{"formula": "AgCu3O2", "sg": "R-3m", "case": "at 4 GPa", "xc": "DFT-PBEsol", "remark": "doubtful", "unit-cell parameter c [angstrom]": 9.086}
{"formula": "Si7C3", "sg": "R3m", "case": "biaxially strained by -0.75% in the (0001) plane", "xc": "GFN1-xTB (tight binding)", "electronic density of states near the Fermi level (within about 0.2 eV) [states/eV per atom]": 0.134, "strain energy [meV atom⁻¹]": 1.363, "average in-plane stress (tensile positive) [GPa]": -1.788}
{"formula": "ZnCd3S3Se", "sg": "Ima2", "xc": "DFT-r2SCAN", "formation energy from the elements [eV atom⁻¹]": -0.83}
{"formula": "paraelectric lithium niobate", "case": "at p = 6 GPa", "xc": "DFT (LDA)", "atomic volume [Å³ per atom]": 10.0, "observed": "LiNbO3 (R-3c) at ambient pressure: volume 10.29 Å³/atom (diffraction)"}
{"formula": "In3Sc2Y3N8", "sg": "Cm", "case": "biaxially strained by +3% in the (010) plane", "xc": "DFT-r2SCAN", "d_max from In to its first coordination shell [angstrom]": 2.503, "strain along the (010) plane normal [%]": -1.439}
{"formula": "Cr2NbSi6", "sg": "C222", "case": "biaxially strained by +1% in the (001) plane", "xc": "DFT-PBEsol", "atomic volume [Å³ per atom]": 12.8}
{"formula": "RuCo", "sg": "Pm-3m", "case": "lattice parameters set to CoFe values", "xc": "DFT-PBE", "magnetization M [μB per atom]": 0.72}
{"formula": "Pb2MgO3", "case": "sheet", "xc": "PBE0@PBE", "calculated E_g [eV]": 4.43}
{"formula": "zincblende gallium antimonide", "xc": "DFT-PBE", "formation energy from the elements [eV atom⁻¹]": -0.18, "observed": "formation enthalpy -42 kJ/mol (cubic)"}
{"formula": "2H-aluminum phosphide", "case": "ε_[1-100] = -1%, uniaxial", "xc": "DFT-PBEsol", "atomic volume [Å³ per atom]": 20.4}
{"formula": "normal spinel manganese gallate", "case": "ε_[110] = +1.5%, uniaxial", "xc": "MACE-MPA-0+D3(BJ) (machine-learned potential)", "atomic volume [Å³ per atom]": 11.2}
{"formula": "In3Co6LiSb3", "sg": "P-6m2", "xc": "DFT-r2SCAN", "remark": "doubtful: it includes the strain energy of another functional's geometry", "formation energy from the elements [eV atom⁻¹]": 0.08}
{"formula": "SnSi13", "sg": "R3", "xc": "DFT-PBEsol", "atomic volume [Å³ per atom]": 20.9}
{"formula": "ordered TiSi0.5Ge0.5", "sg": "P2/m", "case": "biaxially strained by +1.5% in the (001) plane", "xc": "PET-OMAD-S (machine-learned potential)", "strain energy [meV atom⁻¹]": 4.594, "average in-plane stress (tensile positive) [GPa]": 3.239}
{"formula": "Cd3S2Se", "sg": "P3m1", "xc": "DFT-PBEsol", "calculated minimum vertical band gap [eV]": 0.546}
{"formula": "platinum dialuminide (PtAl2)", "sg": "I4/mmm", "case": "biaxially strained by -1% in the (001) plane", "xc": "DFT-r2SCAN", "atomic volume [Å³ per atom]": 14.8, "observed": "unstrained PtAl2 (Fm-3m): volume 17.20 Å³/atom (diffraction)"}